First-principles data

tetragonal Zn3P2, ISPIN = 1 | DFT (r2SCAN) | average volume per atom 18.3 Å³/atom; vs experiment: Zn3P2 (P42/nmc): volume = 18.59 Å³/atom (diffraction)
Lu3Co11B4 (P6/mmm) | DFT (r2SCAN) | average volume per atom 11.5 Å³/atom
Ca4RhZr4Ge7O28 (P1) | DFT (r2SCAN) | average volume per atom 13.5 Å³/atom
RbNaS (P4/nmm) | DFT (r2SCAN) | average volume per atom 27.8 Å³/atom; vs experiment: volume = 27.78 Å³/atom (diffraction)
Ni7CrTa16O48 (C2/m) | r2SCAN+U | average volume per atom 11.3 Å³/atom
fergusonite DyNbO4 | hybrid DFT (HSE06) | average volume per atom 12.2 Å³/atom
AgCuGa2Te2Se2 (C2) | r2SCAN+rVV10 | average volume per atom 25.6 Å³/atom
Cs4Sc4NbP7S28 (P1) | HSEsol | average volume per atom 26.4 Å³/atom
Ga4V2O9 (P-3c1) | hybrid DFT (HSE06) | average volume per atom 9.8 Å³/atom
Zr4CuO2 (R-3m) | DFT (r2SCAN) | average volume per atom 15.6 Å³/atom
ZnMnGe2O6 (R3) | hybrid DFT (HSE06) | average volume per atom 10.2 Å³/atom
Zr3Cu4Ge2 (P-62m) | DFT (r2SCAN) | average volume per atom 15.8 Å³/atom
double perovskite Ba2MnWO6 | r2SCANh | average volume per atom 13.8 Å³/atom
In7Te10 (R32) | DFT (r2SCAN) | average volume per atom 38.0 Å³/atom; vs experiment: volume = 35.52 Å³/atom (diffraction)
MnCo5Al4 (R-3m) | DFT (r2SCAN) | average volume per atom 11.4 Å³/atom
Sr7Cu16MgO24 (Cm) | r2SCAN+U | average volume per atom 12.9 Å³/atom